{"formula": "ZrVN2", "sg": "P-3m1", "xc": "GGA-PBEsol", "bulk modulus B [GPa]": 267}
{"formula": "TiSeTe", "sg": "P-6m2", "case": "on the lattice of MoSeTe", "xc": "PBE+D3(BJ)", "DOS near E_F (about ±0.2 eV) [states/eV per atom]": 0.742}
{"formula": "LiPdAl2", "sg": "No. 225", "xc": "MACE-MPA-0 (machine-learned potential)", "lowest optical phonon frequency at Γ (imaginary shown as negative) [cm⁻¹]": 184.8}
{"formula": "Pb4SnSe5", "sg": "No. 139", "xc": "HSE", "calculated minimum vertical band gap [eV]": 0.367}
{"formula": "cubic NbN", "xc": "PET-MAD-S 1.6 (machine-learned potential)", "bulk modulus B [GPa]": 251, "expt.": "bulk modulus 292 GPa (single crystal, from measured single-crystal elastic constants)"}
{"formula": "Rb2HgF4", "sg": "I4/mmm", "case": "at 2 GPa", "xc": "AM05", "reciprocal of the direction-averaged inverse hole effective mass [m₀]": 0.809}
{"formula": "CsCoP3O9", "sg": "P1", "xc": "r²SCAN", "net spin moment [μB/atom]": 0.00}
{"formula": "NiRu", "sg": "No. 123", "xc": "rSCAN", "average volume per atom [Å³ per atom]": 12.0}